## bismuth zinc vanadium oxide BiZn2VO6 in P-1
hybrid DFT (HSE06) results
calculated min. direct gap: 4.08 eV
experimental value: band gap = 2.4 eV (powder, diffuse reflectance)